## wurtzite AsIn (P6_3mc, #186)
DFT-PBEsol results
minimum optical phonon frequency ω_min at the Γ point (imaginary modes negative): 37.93 cm⁻¹

## cubic BaFeO3 (Pm-3m, #221)
DFT-r2SCAN results
DOS within ~0.2 eV of EF: 0.139 states/eV per atom
spin polarization ratio near the Fermi energy: 51.52 %
largest on-site spin moment: 3.413 μ_B

## ordered MoSe1.25Te0.75 (P3m1, #156), +1.2% isotropic strain within the (0001) plane
PBE+D3(BJ) results
lattice constant a: 3.394 Å
c lattice constant: 25.95 Å
calculated density: 7.449 g/cc
mean distance to the closest neighbouring atom: 2.584 Å
min. Te–1NN distance: 2.707 Å
maximum distance from Te to its first-shell neighbors: 2.707 Å

## ordered Si0.5Ge0.5 (P-3m1, #164), -2.4% isotropic strain within the (0001) plane
DFT-PBEsol results
mean atomic volume: 20.6 A^3/atom

## Hf2ZrTiO8 (Pm), +3% biaxial strain in the (001) plane
optB86b-vdW results
computed band gap: 3.00 eV

## MnPtCoPd (P4mm), on the lattice of MnFeCoPd
DFT-r2SCAN results
DOS within ~0.2 eV of EF: 0.806 states/eV per atom
average vF: 2.760 10⁵ m/s
spin polarization ratio near the Fermi energy: -69.44 %
largest on-site spin moment: 3.815 μ_B

## PtNi3SiGe3 (Pm)
SevenNet-0 (machine-learned potential) results
minimum optical phonon frequency ω_min at the Γ point (imaginary modes negative): 62.86 cm⁻¹

## AlLi2Pd (F-43m, #216)
DFT-PBE results
DOS within ~0.2 eV of EF: 0.364 states/eV per atom
average vF: 8.575 10⁵ m/s

## MgZn3Se4 (Pm-3m)
DFT-PBE results
remark: doubtful
DOS within ~0.2 eV of EF: 0.213 states/eV per atom

## BiKO2 (R-3m, #166)
BLYP results
mean atomic volume: 18.7 A^3/atom
lab value: BiKO2 (C2/c): volume = 18.92 Å³/atom (diffraction)

## BaSb2 (P2_1/m, #11)
DFT-PBE results
lattice constant a: 5.236 Å
b lattice parameter: 4.448 Å
c lattice constant: 9.487 Å
calculated density: 5.838 g/cc
mean distance to the closest neighbouring atom: 3.143 Å
β (conventional cell): 101.3 deg

## Bi2InSbTe6, two-dimensional (2D) nanosheet
HSE06@PBE results
computed Eg^dir: 1.240 eV

## rock-salt InN (Fm-3m, #225)
DFT (LDA) results
bulk modulus B0: 189 GPa
lab value: bulk modulus = 163 GPa (rock-salt, high-pressure phase, zero-pressure value, energy-dispersive XRD)

## CsLiCrO4 (F-43m), +3% biaxial strain in the (111) plane, other dimensions held
HSEsol results
computed Eg^dir: 4.147 eV

## Hf2P (P-62m, #189), -1.5% isotropic strain within the (0001) plane
DFT-r2SCAN results
DOS within ~0.2 eV of EF: 0.502 states/eV per atom
strain energy: 7.355 meV atom⁻¹
mean in-plane stress σ∥ (positive = tensile): -4.615 GPa

## Ge2HfO8Zr (I-4, #82)
DFT-PBE results
lattice constant a: 4.901 Å
c lattice constant: 10.64 Å
calculated density: 7.054 g/cc
mean distance to the closest neighbouring atom: 1.853 Å
min. O–1NN distance: 1.795 Å
maximum distance from O to its first-shell neighbors: 1.795 Å

## SnSi2C3 (P63mc)
DFT (LDA) results
hole conductivity effective mass (directional harmonic mean): 0.574 m_e

## AgIO4 (I-42m, #121)
PET-OMAD-S+D3(BJ) (machine-learned potential) results
mean atomic volume: 15.2 A^3/atom
lab value: AgIO4 (I41/a): volume = 14.51 Å³/atom (diffraction)

## Br4Cs6O (R-3c, #167)
MACE-MPA-0+D3(BJ) (machine-learned potential) results
mean atomic volume: 42.9 A^3/atom

## Zn2SSe (P-4m2)
PBE+D3 results
remark: doubtful: it includes the strain energy of another functional's geometry
formation energy from the elements: -0.78 eV atom⁻¹

## TaTe8V (P422, #89), +3.6% isotropic strain within the (110) plane
SCAN results
DOS within ~0.2 eV of EF: 0.237 states/eV per atom
spin polarization ratio near the Fermi energy: -27.30 %
largest on-site spin moment: 1.696 μ_B

## AsPRu (Pmn2_1, #31), -2.25% axial strain in the [001] direction
DFT-HSE06 results
computed band gap: 0.95 eV
lab value: unstrained AsPRu (phase not stated): optical gap = 0.8 eV (298 K, approximate, sintered powder, diffuse reflectance)

## Br3CsHg (Pm-3m, #221), pressure: 0.5 GPa
PET-OMat-S (machine-learned potential) results
mean atomic volume: 35.9 A^3/atom
lab value: Br3CsHg (Pm-3m) at ambient pressure: volume = 38.42 Å³/atom (diffraction)

## PtSbSr (P-6m2, #187)
DFT-PBE results
mean atomic volume: 27.5 A^3/atom